DFT results

Crystal	Space group	Method	Result	measured
triclinic Rh2PdAl8	P-1	r²SCAN	worst-axis resistivity scaling figure of merit ρ_0 × λ 23.2 ×10⁻¹⁶ Ω m²	-
KDySe2	R-3m	r2SCAN+rVV10	density of states effective mass for electrons 1.3 m_0; conduction band effective density of states N_c at 300 K 3.9e+19 cm⁻³; energy offset of the second conduction band from the first 2.37 eV; effective mass of holes 0.68 m_0; valence-band density-of-states effective mass 1.3 m_0; hole effective density of states (Nv) at 300 K 3.9e+19 cm⁻³	-
tetragonal PdCu3Al4	P4/mmm	r²SCAN	average volume per atom 13 Å³/atom	-
ε-Cu3Sn	Cmcm	r²SCAN	shear modulus 45.6 GPa; Young's modulus 122 GPa; Poisson coefficient 0.34; theoretical density 9.15 g/cc; K 123 GPa; universal anisotropy index A^U 0.28	Cu3Sn (Pmmn): shear modulus 46.7 GPa (ultrasonic pulse-echo), bulk modulus 113.8 GPa (ultrasonic pulse-echo); Cu3Sn (orthorhombic Cu3Ti type, Pmmn): density 8.9 g/cm³; Cu3Sn (phase not stated): Young's modulus 132 GPa, Poisson's ratio 0.3 (296 K)
cubic ScPtCuAl	F-43m	r²SCAN	Sc 3d projected DOS at the Fermi level (states/eV per Sc atom) 0.68; Pt 5d projected DOS at the Fermi level (states/eV per Pt atom) 0.21; Cu 3d projected DOS at the Fermi level (states/eV per Cu atom) 0.15; Al 3p projected DOS at the Fermi level (states/eV per Al atom) 0.42	-
Y5Au2Sb	I4/mcm	r²SCAN	mean atoms-in-molecules (AIM) charge on Y 1.48 e; mean atoms-in-molecules (AIM) charge on Au -2.46 e; mean atoms-in-molecules (AIM) charge on Sb -2.20 e	-
CsSrTiI6	P1	r2SCAN+U+rVV10 shifted to the HSE06 gap	calculated absorption threshold measured from the band-gap energy 0.19 eV; optical absorption edge at 10 μm⁻¹ (direct transitions only) 3.09 eV; α_direct at λ = 589 nm 0.00 per μm; ideal PCE at 0.5 μm absorber thickness (direct transitions only) 11.2 %	-
RbCeO(AsO4)	C2/c	r2SCAN + spin-orbit coupling	energy separation of the spin-split valence bands 0.00 meV; valence-band spin-splitting coefficient α 0.00 eV Å; spin-splitting energy ΔE (CB) 0.00 meV; spin-splitting coefficient α_CB 0.00 eV Å	-
tetragonal CaIrZnSi2	I-4m2	r²SCAN	Re ε_r at 633 nm wavelength -1.6; absorptive part ε_2 of the complex permittivity for 633 nm light 9.7	-
WMoCr	Amm2	r²SCAN	distance between the nearest molybdenum and chromium atoms 2.59 Å; distance between the nearest tungsten and chromium atoms 2.59 Å; distance between the nearest tungsten and molybdenum atoms 2.66 Å	-
Cs3NaHg2F9	P-3m1	r²SCAN	magnetic moment on the mercury atom 0.17 μB	-
monoclinic Ba2Sr3As4	P21/c	r2SCAN+rVV10	mean Ba Bader volume 28.8 Å^3; mean Sr Bader volume 20.7 Å^3; mean As Bader volume 40.4 Å^3	-